When Mn$_{2}$Ir$_{4}$TlAl (space group P4/mmm, tetragonal) is calculated with r²SCAN (remark: not the ground state), the cell volume per atom is 14.8 Å3/atom.
When Mn2O3 (space group R-3) (-1% biaxial strain in the (0001) plane) is calculated with GGA-PBEsol, the cell volume per atom is 9.5 Å3/atom. In the lab, unstrained Mn2O3 (R-3) shows a volume of 9.87 Å³/atom (diffraction).
We ran r²SCAN-L on Li$_{3}$BiO$_{4}$ (space group I$\bar{4}$2m, tetragonal) and found that its cell volume per atom is 11.8 Å3/atom.
We ran GGA-PBEsol on Nb$_{3}$Ru (space group Pm$\bar{3}$n, cubic) (-1% strain applied along the [111] axis) and found that its cell volume per atom is 16.6 Å3/atom.
When NiNb2Se6 (space group C2/m) is calculated with rVV10, the cell volume per atom is 22.5 Å3/atom.
When In2Sn7 (space group P-31m) is calculated with r²SCAN, the cell volume per atom is 27.3 Å3/atom.
We ran GGA-PBEsol on ZrPd$_{4}$Au$_{4}$ (space group I4/mmm, tetragonal) and found that its cell volume per atom is 16.1 Å3/atom.
We ran r²SCAN on MoCl3 (space group Pm-3m) and found that its cell volume per atom is 27.2 Å3/atom. In experiments on MoCl3 (C2/c), the volume is 22.32 Å³/atom (diffraction).
When CdAlNO (space group Pmc2$_{1}$, orthorhombic) is calculated with GGA-PBEsol, the cell volume per atom is 12.8 Å3/atom.
When PuSb (space group P4/mmm, tetragonal) is calculated with GGA-PBEsol, the cell volume per atom is 25.0 Å3/atom. When PuSb (Fm-3m) is measured, the volume is 30.39 Å³/atom (diffraction).
When TiNb$_{2}$Ru$_{4}$Al (space group R$\bar{3}$m, rhombohedral) (ordered R$\bar{3}$m structure with 50% unlike-atom pairs) is calculated with SevenNet-l3i5 (machine-learned potential), the cell volume per atom is 15.2 Å3/atom.
We ran HSE06 on Nb$_{3}$W$_{2}$Mo$_{3}$ (space group Immm, orthorhombic) and found that its cell volume per atom is 16.3 Å3/atom.
We ran HSE06 on PbMnZnF$_{6}$ (space group P312, trigonal) and found that its cell volume per atom is 15.3 Å3/atom.
We ran PET-OMat-S (machine-learned potential) on Fe$_{5}$B$_{2}$Si (space group I4/mcm, tetragonal) and found that its cell volume per atom is 9.7 Å3/atom.
We ran r²SCAN+D3(BJ) on GeH$_{3}$Cl (space group Cmc2$_{1}$, orthorhombic) and found that its cell volume per atom is 15.9 Å3/atom.
We ran r²SCAN on FeGe$_{2}$ (space group P4$_{2}$/mnm, tetragonal) and found that its cell volume per atom is 16.4 Å3/atom.
We ran r²SCAN+rVV10 on C$_{16}$H$_{11}$ClO (space group P1, triclinic) (+1.5% strain applied along the [010] axis) and found that its cell volume per atom is 9.8 Å3/atom. In experiments on unstrained C16H11ClO (P1), the volume is 10.22 Å³/atom (100 K, diffraction).
When La$_{5}$Ag$_{2}$Sn (space group I4/mcm, tetragonal) is calculated with GGA-PBEsol, the cell volume per atom is 29.4 Å3/atom.
When Au$_{6}$BBi$_{2}$ (space group Fm$\bar{3}$m, cubic) is calculated with HSE06, the cell volume per atom is 19.0 Å3/atom.
When ordered Cs$_{0.75}$Na$_{0.25}$Te (space group Immm, orthorhombic) is calculated with r²SCAN, the cell volume per atom is 49.9 Å3/atom.
When Ti$_{2}$WCu$_{6}$ (space group P6/mmm, hexagonal) is calculated with PET-MAD-S 1.6 (machine-learned potential), the cell volume per atom is 13.0 Å3/atom.
We ran HSE06 on In$_{3}$TiSn$_{2}$N$_{2}$ (space group P3m1, trigonal) and found that its cell volume per atom is 19.6 Å3/atom.
When Hf$_{2}$InC MAX phase is calculated with PET-OMat-S (machine-learned potential), the cell volume per atom is 17.8 Å3/atom.
We ran HSE06 on LuScMn$_{4}$C$_{4}$ (space group F222, orthorhombic) and found that its cell volume per atom is 10.7 Å3/atom.
We ran BEEF-vdW on Ga$_{2}$GeN (space group P6$_{3}$/mmc, hexagonal) (under 9 GPa) and found that its cell volume per atom is 13.5 Å3/atom.
When LaY$_{3}$Ag$_{2}$ (space group P4/mmm, tetragonal) (+3.6% strain applied along the [110] axis) is calculated with BEEF-vdW, the cell volume per atom is 28.5 Å3/atom.
We ran PET-MAD-S 1.6 (machine-learned potential) on Sr2ScTaO6 (space group P4/mmm) (+0.5% uniaxial strain along [001]) and found that its cell volume per atom is 13.3 Å3/atom.
We ran PET-OMat-S (machine-learned potential) on Ca2CoWO6 (space group Fm-3m, #225) and found that its cell volume per atom is 12.4 Å3/atom. When Ca2CoWO6 (P21/c) is measured, the volume is 11.67 Å³/atom (diffraction).
When Zr$_{2}$Ta$_{3}$NbN$_{2}$ (space group P4mm, tetragonal) (+0.8% equibiaxial strain in (001)) is calculated with r²SCAN+SOC, the cell volume per atom is 15.5 Å3/atom.
When GaIn$_{3}$As$_{2}$Sb$_{2}$ (space group Pm, monoclinic) is calculated with r²SCAN+rVV10, the cell volume per atom is 29.8 Å3/atom.
We ran HSE06 on CsTlSe (space group P4/nmm, tetragonal) and found that its cell volume per atom is 39.5 Å3/atom.
When hexagonal VSi$_{2}$ (+1% strain applied along the [0001] axis) is calculated with PET-OMat-S (machine-learned potential), the cell volume per atom is 12.9 Å3/atom. Measurements on unstrained VSi2 (P6422) find a volume of 12.82 Å³/atom (diffraction).